Calculated properties

When TiTaO4 in Pmn21, orthorhombic is calculated with r2SCAN meta-GGA (remark: the magnetic order is undecided), the magnetic moment per atom is 0.17 μB/atom. Experiment gives NaSbO3 (R-3) a volume of 12.92 Å³/atom (diffraction). We ran r2SCAN meta-GGA on NaSbO3 (sodium metaantimonate) in Cmcm, orthorhombic and found that its V/N is 11.8 Å³/atom. When LiTi6N7 in R-3, rhombohedral is calculated with r2SCAN meta-GGA, the V/N is 9.3 Å³/atom. When AgVO3 (silver vanadium trioxide) in Fmmm, orthorhombic is calculated with HSE06 with spin-orbit coupling where it matters, averaged at 300 K, over all directions, the average hole effective mass (HSE06) is 1.28 m_e. Experimentally, GeO2 (P3221) has a formation enthalpy of -131.7 kcal/mol (quartz type). When α-quartz germanium(IV) oxide in P3221, trigonal is calculated with HSE06 hybrid DFT, the formation enthalpy is -1.68 eV per atom. We ran HSE06 hybrid DFT on Ag2CuAsS4 in I-42m, tetragonal (temperature: 300) and found that its HSE06 BTE lattice thermal conductivity κ_L in the best-conducting direction at room temperature is 0.81 W m-1 K-1, its direction-averaged LTC in the isotopically pure limit at room temperature (phonon BTE at the HSE06 level) is 0.77 W m-1 K-1, its relative weight of the four-phonon channel in the scattering of phonons that carry heat, from HSE06-based Boltzmann transport at room temperature is 27.0 %, its phonon mean free path at 50% cumulative lattice thermal conductivity at room temperature (BTE, HSE06) is 16.5 nm, its 300 K lattice thermal conductivity (LTC) along a from the Peierls–Boltzmann equation using HSE06 is 0.81 W m-1 K-1 and its κ_ph,b (300 K, HSE06 BTE) is 0.81 W m-1 K-1. When ordered ZrSe2.5S0.5(1 0 -2) in Pm, monoclinic is calculated with r²SCAN+rVV10, the surface energy γ is 0.36 J/m^2. When Pr2Co2Al(1 1 -1) in C2/c, monoclinic is calculated with r2SCAN meta-GGA, the surface energy γ is 1.03 J/m^2. We ran r2SCAN meta-GGA on CaCo2Si2 in I4/mmm and found that its V/N is 14.8 Å³/atom. When ZrMo6S8 in P1, triclinic is calculated with an independent-particle absorption spectrum (r²SCAN, shifted to HSE06's gap), the IPA birefringence Δn(0) in the static limit is 0.258, the polarization anisotropy of the absorption onset is 0.02 eV, the long-wavelength refractive index (IPA) is 4.09, the ion-clamped dielectric constant within the independent-particle approximation (IPA) is 16.76, the photovoltaic efficiency limit for an absorber thickness of 100 nm is 26.1 % and the calculated optical absorption edge minus bandgap is 0.16 eV. When Cs2ScRe(CN)6(2 1 0) in Fm-3m, cubic is calculated with r²SCAN+rVV10 (remark: perhaps lowered by a distortion), the surface energy γ is 0.78 J/m^2. We ran r2SCAN meta-GGA on CsGaP2 in P21, monoclinic (temperature: 900, carriers: holes, doping: 19) and found that its μ_h (AMSET, 900 K, second-best axis) is 2 cm²/Vs, its relative contribution of polar optical phonons to hole scattering in the pure crystal at 900 K is 86 %, its polar optical phonon scattering rate of holes in the pure crystal at 900 K is 503.0 per ps, its AMSET-calculated mobility at 900 K for a hole concentration of 10¹⁹ cm⁻³ is 1 cm²/Vs, its σ (p = 10¹⁹ cm⁻³, 900 K, AMSET) is 2 S/cm and its peak thermoelectric power factor (PF) for holes along the most favorable axis calculated with AMSET at 900 K is 16.6 μW/(cm K²). We ran r2SCAN meta-GGA on Rb2Tl2PbO6 in C2/m, monoclinic and found that its V/N is 18.1 Å³/atom. When CaNbN2 in R-3m is calculated with r2SCAN meta-GGA, the V/N is 12.1 Å³/atom. We ran Boltzmann equation in PET-OMat, on a structure that the potential relaxed and DFT didn't on Mg7Mn3V3O13 in R3 (temperature: 300) and found that its average phonon linewidth-to-frequency ratio at room temperature from the Boltzmann transport equation with a machine-learned interatomic potential is 1.51 %, its 4ph share of the total scattering rate of heat-carrying phonons at room temperature (phonon BTE with an ML potential) is 4.3 % and its Λ_50 at room temperature (phonon BTE, MLIP) is 43.2 nm. When SmNiBN in P4/nmm, tetragonal is calculated with r2SCAN meta-GGA, the formation enthalpy is -1.14 eV per atom.